Simulation summary

| compound | symmetry | theory | result | experiment |
|---|---|---|---|---|
| CrInRb2Br6 | P-1 | HSE06 | calculated minimum direct band gap 1.61 eV | - |
| AgLiS | F-43m | HSE06 | calculated minimum direct band gap 1.55 eV; theoretical density 4.54 g cm⁻³; energy above the convex hull of competing phases 37 meV per atom | - |
| KSeO2Cl | P2_1/m | HSE06 | calculated minimum direct band gap 2.97 eV | - |
| ZnLi2F4 | I-42m | HSE06 | calculated minimum direct band gap 7.48 eV | - |
| Al4CO4 | I-4 | HSE06 | calculated minimum direct band gap 4.94 eV | - |
| Nb2Hg3O2F8 | Cm | HSE06 | calculated minimum direct band gap 2.16 eV | - |
| KCs2Sb | F-43m | HSE06 | calculated minimum direct band gap 1.81 eV | - |
| TaAcSiO6 | P312 | HSE06 | calculated minimum direct band gap 5.14 eV | - |
| Al7ScMg5Si5N18 | P1 | HSE06 | calculated minimum direct band gap 5.23 eV | - |
| YSc3B4O12 | R32 | HSE06 | calculated minimum direct band gap 6.82 eV | - |
| half-Heusler BiPdSc | - | r2SCAN | calculated minimum direct band gap 0.55 eV | - |
| AgGe2P3 | Cc | HSE06 | calculated minimum direct band gap 0.64 eV | - |
| KAsS2 | C2/c | HSE06 | calculated minimum direct band gap 2.63 eV | - |
| 2H-PbI2 | - | HSE06 | calculated minimum direct band gap 2.93 eV | band gap = 2.55 eV (a direct gap, at about 4 K, from the exciton series) |
| Ba2SbCl | R-3m | r2SCAN | calculated minimum direct band gap 1.26 eV | - |
| RbCdCO3F | P-6m2 | HSE06 | calculated minimum direct band gap 3.59 eV | optical gap = 5.05 eV (powder, diffuse reflectance) |